Simulation summary

According to LDA, FeB-type TiSi (Pnma) (-1% uniaxial strain along [010]) has a cell length a of 6.439 Å, a lattice parameter b of 3.558 Å, a unit-cell edge length c of 4.935 Å, a density of 4.463 g/cm3, an average nearest-neighbour interatomic distance of 2.445 Å and a shortest Si–neighbor distance in the first coordination shell of 2.368 Å. Experimentally, TiSi (Pnma) has a = 6.55, b = 3.64, c = 4.99 Å (published cell of synthetic TiSi, on the paper's own axes). Experimentally, unstrained TiSi (FeB type, Pnma) has a density of 4.34 g/cm³.
At the PBE level, antifluorite lithium telluride shows a cell length a of 6.515 Å, a density of 3.399 g/cm3, an average nearest-neighbour interatomic distance of 2.821 Å, a shortest Li–neighbor distance in the first coordination shell of 2.821 Å and a d_max from Li to its first coordination shell of 2.821 Å. When it is measured, a = 6.51 Å (cF12) and the density is 3.39 g/cm³ (fluorite, X-ray).